| Formula | Symmetry | System | Method | Work function φ [eV] | experiment |
|---|---|---|---|---|---|
| orthorhombic GePdPtSi | Pmn21 | (100) slab, 3.6-Å-thick slab | DFT (PBEsol) | 4.83 | - |
| Mg | Fm-3m | (311) surface, 5.4 Å film | DFT (PBEsol) | 3.72 | Mg (P63/mmc): work function = 3.66 eV |